Computed values

compound  symmetry  case  theory  remark  atomic volume [Å^3/atom]  experimental value
monoclinic Sn2Ge2SeTe3  Pm  -  rev-vdW-DF2  -  29  -
cubic lanthanum hexaboride (LaB6)  Pm-3m  ε_[001] = +1.5%, uniaxial  PBEsol+D3(BJ)  -  10  unstrained LaB6 (Pm-3m): volume 10.26 Å³/atom (diffraction)
hexagonal Mo2S3Te  P-6m2  P3m1 site ordering, fraction of unlike pairs = 15%  PBE+D3(BJ)  -  19  -
h-BN  P63/mmc  -2% biaxial strain in the (0001) plane  rev-vdW-DF2  -  9  unstrained BN (P63/mmc): volume 9.04 Å³/atom (diffraction)
tetragonal YZnTlC2  P-4m2  -  PBE  -  19  -
WMoS3Se  P3m1  -  LDA  -  18  -
orthorhombic TiNiGe2  Pmn2_1  -  PBE  -  15  -
ReSSe  P-1  -  PBE+D3(BJ)  -  19  -
rhombohedral NaAg7O4  R-3m  -  r2SCAN  -  18  -
zincblende boron phosphide  F-43m  ε_[110] = -2%, uniaxial  PBE  -  12  unstrained BP (F-43m): volume 11.77 Å³/atom (diffraction)
trigonal PdAuSn2  P-3m1  ε_[0001] = -1%, uniaxial  LAK  -  23  -
triclinic Sb4SeTe5  P1  biaxially strained by +3% in the (100) plane  PBE+D3(BJ)  doubtful: it relaxed to a cell whose proportions differ from the given one's by over 8%  32  -
tetragonal indium (In)  I4_1/amd  -  LDA  -  26  In (I4/mmm): volume 26.02 Å³/atom (diffraction)
FeAg  P4/mmm  -  MACE-MPA-0 (machine-learned potential)  -  15  -
cubic PbSrHfTiO6  F-43m  -  r2SCAN  -  13  -
2H-tungsten disulfide  P6_3/mmc  ε_[11-20] = -0.75%, uniaxial  GFN1-xTB (tight binding)  doubtful: it relaxed to a cell whose proportions differ from the given one's by over 8%  17  unstrained WS2 (P63/mmc): volume 17.68 Å³/atom (diffraction)
orthorhombic HfZr2Ni3Al3  Amm2  biaxially strained by +2.25% in the (001) plane  PBEsol  -  16  -
sinoite (disilicon dinitride oxide)  -  ε_[100] = -1%, uniaxial  LDA  -  12  unstrained Si2N2O (Cmc21): volume 11.76 Å³/atom (diffraction)
EuPb3  P4/mmm  -  PBEsol  -  29  EuPb3 (Pm-3m): volume 29.74 Å³/atom (diffraction)
tetragonal Pb2RuSnO6  P4/mmm  -  MACE-MPA-0 (machine-learned potential)  -  13  -
trigonal Li2MnO2  P-3m1  ε_[0001] = +1.5%, uniaxial  PBEsol+U  -  9  unstrained Li2MnO2 (P-3m1): volume 9.38 Å³/atom (diffraction)
tetragonal Ca2SbTaO6  I4/m  -  LDA  -  13  -
rhombohedral CoCuAl4  R-3m  -  PET-OMat-S (machine-learned potential)  -  16  -
Fe2P-type Pt2Ge  -  ε_[1-100] = +0.75%, uniaxial  PBEsol  -  15  -